## Li2CdSiTe4 (I-42m)
rev-vdW-DF2 results
atomic volume: 30 Å³/atom

## CdHg5S2Se4 (P1)
PET-OMAD-S (machine-learned potential) results
atomic volume: 27 Å³/atom

## AgBi2SbTe4 (I4/mmm)
HISS results
atomic volume: 31 Å³/atom

## AgInTiS3 (Cmcm)
r2SCAN+D3(BJ)-ATM results
atomic volume: 21 Å³/atom

## Ta3As (I-4)
PET-MAD-S 1.6 (machine-learned potential) results
atomic volume: 17 Å³/atom
lab value: Ta3As (C2/c): volume 17.00 Å³/atom (diffraction)

## ordered ZrPtSn0.25Ge0.25Si0.5 (Pm)
r²SCAN results
atomic volume: 20 Å³/atom

## YSc5Ga6O18 (P3)
HSE results
atomic volume: 11 Å³/atom

## YbCeSe3 (Cmcm)
PET-OMat-S (machine-learned potential) results
atomic volume: 27 Å³/atom
lab value: volume 25.98 Å³/atom (diffraction)